DFT results

Task: estimate the MACE-MPA-0 (machine-learned potential) result for Al4BiAs2Sb (R3m).
Answer: bulk modulus 56 GPa

Task: estimate the AM05 result for rock-salt hafnium nitride.
Answer: bulk modulus 291 GPa
Measurements on it find a bulk modulus of 306 GPa (rock salt, from single-crystal elastic constants).

Task: estimate the PBEsol result for Zr3GeO8 (P-43m).
Answer: bulk modulus 234 GPa

Task: estimate the GFN1-xTB (tight binding) result for Rh (Fm-3m).
Answer: bulk modulus 194 GPa
As measured, it has a bulk modulus of 270.4 GPa (298 K, isothermal).

Task: estimate the MACE-MPA-0 (machine-learned potential) result for CoPt3SiGe3 (Pm).
Answer: bulk modulus 160 GPa

Task: estimate the PBE+D3(BJ) result for cesium bromide (Pm-3m) (using the CsCl cell parameters).
Answer: bulk modulus 26 GPa
When unstrained CsBr (Pm-3m) is measured, the bulk modulus is 15.8 GPa.

Q: What does PBEsol give for Cd5BeS3Se3 (P3m1)?
A: The bulk modulus is 59 GPa.

Task: estimate the MEAM (force field) result for Fe3CoNi8 (P2/m).
Answer: bulk modulus 189 GPa

Task: estimate the PBEsol result for Cr3InN (Pm-3m).
Answer: bulk modulus 243 GPa

Q: What does MACE-MPA-0 (machine-learned potential) give for K3Re2OBr10 (I4/mmm)?
A: The bulk modulus is 14 GPa.

Task: estimate the PET-OMat-S (machine-learned potential) result for L12 scandium trialuminide (Pm-3m).
Answer: bulk modulus 83 GPa
When it is measured, the bulk modulus is 91.5 GPa (L12 ordered cubic, 298 K).

Task: estimate the r2SCAN result for GaAlAsSb (Pmm2).
Answer: bulk modulus 63 GPa

Task: estimate the PET-OMat-S (machine-learned potential) result for AgCoPdSn (Pm).
Answer: bulk modulus 106 GPa

Task: estimate the PBE+D3 result for AuCu3-type LaBi3.
Answer: bulk modulus 54 GPa

Q: What does PBEsol give for NiRu (P4/mmm)?
A: The bulk modulus is 287 GPa.

Q: What does SevenNet-l3i5 (machine-learned potential) give for fcc silver?
A: The bulk modulus is 93 GPa.
Experiment gives it a bulk modulus of 100.7 GPa (298 K, isothermal).